Calculations on Si2GeSn in Fmm2 with DFT (PBE) yield a formation energy of 0.20 eV/atom. Calculations on Zr2RuSi in No. 194 with DFT (PBEsol) yield a formation energy of -0.28 eV/atom. Calculations on zinc telluride in No. 216 ((110) plane strained biaxially by -1%) with MACE-MPA-0 (machine-learned potential) yield an energy relative to the unstrained cell of 1.612 meV/atom and a mean in-plane stress, positive in tension of -0.870 GPa. Calculations on InAl2PAs2 in No. 119 ((001) plane strained biaxially by -0.75%) with DFT (PBEsol) yield a lowest optical phonon at the zone centre (negative if imaginary) of 61.77 cm⁻¹, a mean lattice thermal conductivity at 300 K of 16.62 W/(m K), a lattice thermal conductivity across the c axis at 300 K of 19.55 W/(m K) and a mean lattice thermal conductivity at 300 K with a single isotope of each element of 16.64 W/(m K). Calculations on AlB2-type tantalum diboride in No. 191 with revPBE yield a density of states within about 0.2 eV of the Fermi level of 0.346 states/eV per atom, a mean Fermi velocity of 8.639 10⁵ m/s, a Drude plasma energy (mean over directions) of 9.148 eV, a Drude plasma energy (in the basal plane) of 9.021 eV, a Drude plasma energy (along c) of 9.395 eV and a resistivity times mean free path, ρλ (mean over directions) of 5.763 10⁻¹⁶ Ω m². With DFT (r2SCAN), we obtain for Hf in Im-3m a density of states within about 0.2 eV of the Fermi level of 1.856 states/eV per atom, a mean Fermi velocity of 3.942 10⁵ m/s, a Drude plasma energy (mean over directions) of 6.413 eV, a resistivity times mean free path, ρλ (mean over directions) of 5.533 10⁻¹⁶ Ω m² and an energy relative to the hcp structure of 206.9 meV/atom. With DFT (PBE), we obtain for MoAg in No. 51 a density of states within about 0.2 eV of the Fermi level of 0.870 states/eV per atom and a mean Fermi velocity of 3.659 10⁵ m/s. With MACE-MPA-0 (machine-learned potential), we obtain for HfZrBSi in P4/mmm a bulk modulus of 142 GPa. As measured, ZnSe (F-43m) has a = 5.669 Å (zincblende, 298 K) and a density of 5.27 g/cm³ (Irtran 4). With DFT (PBEsol), we obtain for cubic zinc(II) selenide a lattice constant a of 5.641 Å, a density of 5.341 g/cm³, a mean distance to the nearest neighbour of 2.443 Å and a mean distance from Se to its 4 nearest neighbours of 2.443 Å. When Ca (Fm-3m) is measured, the shear modulus is 7.85 GPa (fcc (A1)), the Young's modulus is 19.6 GPa (fcc, 300 K, annealed), the C11 is 27 GPa, the C12 is 18.2 GPa and the C44 is 14 GPa (single crystal). With DFT (PBEsol), we obtain for fcc Ca in Fm-3m a density of states within about 0.4 eV of the Fermi level of 1.168 states/eV per atom, a shear modulus (Hill average) of 8.30 GPa, a Young's modulus (Hill average) of 21.58 GPa, an elastic constant C11 of 22.86 GPa, an elastic constant C12 of 15.53 GPa and an elastic constant C44 of 14.21 GPa. Measurements on unstrained AgBr (Fm-3m) find a band gap of 2.8 eV (probably from optical gap). With DFT (r2SCAN), we obtain for silver(I) bromide in No. 225 (constrained to the AgCl lattice) a theoretical band gap of 1.28 eV. Calculations on RbKMg2F6 in Fm-3m with PBE+D4 (remark: doubtful) yield a hole mass (harmonic mean over directions) of 2.670 m_e. Measurements on unstrained BaS (Fm-3m) find a static permittivity of 11.3. Calculations on rocksalt barium sulphide (biaxially strained by -2.4% in the (110) plane, cell otherwise fixed) with DFT (PBEsol) yield a static dielectric constant of 13.5. With DFT (PBEsol), we obtain for ordered Mg0.5Zn0.5O in No. 166 ((0001) plane strained biaxially by +3%) a transverse speed of sound in a polycrystal of 3.713 km/s and an elastic Debye temperature of 573.9 K. Calculations on ε-TiH2 in I4/mmm with PET-MAD-S 1.6 (machine-learned potential) (remark: doubtful: it relaxed to a cell whose proportions differ from the given one's by over 8%) yield an elastic constant C44 of 38.96 GPa, a Poisson's ratio (Hill average) of 0.400, a longitudinal speed of sound in a polycrystal of 6.253 km/s, a transverse speed of sound in a polycrystal of 2.550 km/s and an elastic Debye temperature of 444.7 K. With DFT (PBEsol), we obtain for YPd2Si2 in I4/mmm a density of states within about 0.2 eV of the Fermi level of 0.498 states/eV per atom, a Drude plasma energy (mean over directions) of 5.421 eV, a Drude plasma energy (in the basal plane) of 4.604 eV, a Drude plasma energy (along c) of 6.765 eV, a resistivity times mean free path, ρλ (mean over directions) of 11.03 10⁻¹⁶ Ω m² and a resistivity times mean free path, ρλ (in the basal plane) of 14.48 10⁻¹⁶ Ω m².